First-principles data

compound & space group & system & functional & remark & result & measured \\
\hline
cubic Ra2PdWO6 & Fm-3m, #225 & - & r²SCAN & - & D_calc 9.50 g/cm3; E_hull (compound itself excluded from the hull) 65 meV per atom; E_coh 5.55 eV atom⁻¹ & - \\
Ag3SBr & Pm-3m & - & HSE06+D3 & - & net magnetization 0.00 Bohr magnetons per atom & - \\
Heusler YPd2Sb & - & - & r²SCAN & - & atomic volume 19.4 Å^3/atom & - \\
rhombohedral Tl2Zr(BO3)2 & R-3m, #166 & - & r2SCAN+rVV10 & - & D_calc 6.68 g/cm3; E_hull (compound itself excluded from the hull) 0 meV per atom; E_coh 6.15 eV atom⁻¹ & - \\
MnI2 & Pnnm & - & r2SCAN+U+rVV10 & - & max. AM spin splitting 0.39 eV; energy gain of the most stable altermagnetic configuration over the lowest non-altermagnetic one 8.7 meV per magnetic atom & - \\
tetragonal LaW2Os2B4 & P-4, #81 & - & PBE & - & net magnetization 0.00 Bohr magnetons per atom & - \\
CuPN2 & I-42d & - & r²SCAN & - & D_calc 5.31 g/cm3; E_hull (compound itself excluded from the hull) 26 meV per atom & - \\
tetragonal Gd2OsIn8 & P4/mmm, #123 & - & r²SCAN & - & atomic volume 23.8 Å^3/atom & - \\
cristobalite-type BPO4 & I-4 & - & PBE & - & D_calc 2.66 g/cm3; E_coh 5.98 eV atom⁻¹ & density = 2.81 g/cm³ \\
monoclinic terbium chromate(V) & P21/c, #14 & - & r2SCAN+U & 4f moments left out; the magnetic order is undecided & largest atomic magnetic moment 0.83 Bohr magnetons; magnetic polarization J 0.16 T; magnetic energy difference ΔE = E_other − EFM (lowest-energy other order) 0.0 meV per magnetic atom & TbCrO4 (I41/a): ordered moment = 8.97 μB (for Tb, 2 K, neutron powder diffraction) \\
rhombohedral AgNiAsO4 & R-3, #148 & - & r²SCAN & - & calculated band gap 1.80 eV & - \\
NaTl-type LiZn & Fd-3m, #227 & - & PBE & - & D_calc 4.11 g/cm3; E_hull (compound itself excluded from the hull) -70 meV per atom; E_coh 1.58 eV atom⁻¹; D(EF) 0.31 per eV per atom & - \\
BaPb(CO3)2 & R3m & - & r2SCAN+rVV10 & - & atomic volume 13.6 Å^3/atom & - \\
monoclinic Fe3Ti4O13 & Cm, #8 & - & r2SCAN+U & - & D_calc 4.12 g/cm3; E_hull (compound itself excluded from the hull) 87 meV per atom; D(EF) 0.16 per eV per atom & - \\
cubic potassium antimonide & - & - & HSE06 & - & calculated direct band gap 1.47 eV & band gap = 1.4 eV (cubic, p-type photocathode) \\
tetragonal Li2Mg2Mn3As4 & I-42m, #121 & double counting: following, kelvin: 600 & PBEsol+DMFT at 600 K & - & proportion of states on the magnetic ions at the poorer edge of the DMFT band gap, defined as 0 if the gap is absent or set by a broad band 30 % & - \\
PdUO4 & P21/c & no spin & r²SCAN & - & D_calc 8.18 g/cm3; E_coh 5.79 eV atom⁻¹ & - \\
monoclinic Na2NiRhO6 & C2/c, #15 & - & r2SCAN+U & - & formation energy per atom -1.10 eV atom⁻¹ & - \\
tetragonal LiTmF4 & P4/nbm, #125 & - & r²SCAN & - & formation energy per atom -4.09 eV atom⁻¹ & - \\
rhombohedral PbNiF8 & R-3, #148 & - & r²SCAN & - & calculated direct band gap 1.60 eV & - \\
orthorhombic Ti3Pt3Al2 & Cmcm, #63 & - & r²SCAN & - & largest atomic magnetic moment 0.47 Bohr magnetons; magnetic polarization J 0.15 T; magnitude of the spin polarisation P at the Fermi energy 11 %; magnetic energy difference ΔE = E_other − EFM (lowest-energy other order) 4 meV per magnetic atom & - \\
Li2WO4 & Fd-3m & - & r2SCANh & - & calculated direct band gap 6.22 eV; calculated band gap with SOC 6.15 eV; D_calc 5.81 g/cm3; E_hull (compound itself excluded from the hull) 22 meV per atom & Li2WO4 (R-3): optical gap = 4.1 eV (direct allowed Tauc fit, UV-Vis Kubelka-Munk Tauc plot) \\
Na3WO3F3 & R3 & - & r2SCAN+rVV10 & - & net magnetization 0.00 Bohr magnetons per atom & - \\
YPdBC & P4/nmm & - & r2SCAN+rVV10 & - & D_calc 6.72 g/cm3; E_hull (compound itself excluded from the hull) 49 meV per atom; E_coh 6.34 eV atom⁻¹; D(EF) 0.19 per eV per atom & - \\
orthorhombic NaUO2Br2 & Amm2, #38 & - & r2SCAN+U & - & calculated band gap 2.22 eV & - \\
Zr3Be5Zn & P-62m & - & PBEsol & - & D(EF) 0.60 per eV per atom & - \\
cubic Mo6Cr2CN & Fm-3m, #225 & - & r²SCAN & - & largest atomic magnetic moment 3.07 Bohr magnetons; magnetic polarization J 0.00 T; magnitude of the spin polarisation P at the Fermi energy 0.0 %; magnetic energy difference ΔE = E_other − EFM (lowest-energy other order) -100 meV per magnetic atom & - \\
cubic MnPd3N & Pm-3m, #221 & - & PBE & - & atomic volume 14.2 Å^3/atom & - \\
Pb3HgBr6 & P21/m & - & r2SCAN+rVV10 & - & calculated band gap 2.61 eV & - \\
cubic W6Ni9Be14 & Fm-3m, #225 & treated as non-magnetic & r²SCAN & - & D_calc 10.15 g/cm3; E_coh 5.17 eV atom⁻¹; D(EF) 0.508 per eV per atom & - \\
monoclinic Ba3Zr3O6N2 & C2/m, #12 & - & r²SCAN & - & net magnetization 0.00 Bohr magnetons per atom & - \\
monoclinic KCu3Te2 & C2/m, #12 & - & HSE06 & - & calculated direct band gap 1.18 eV & - \\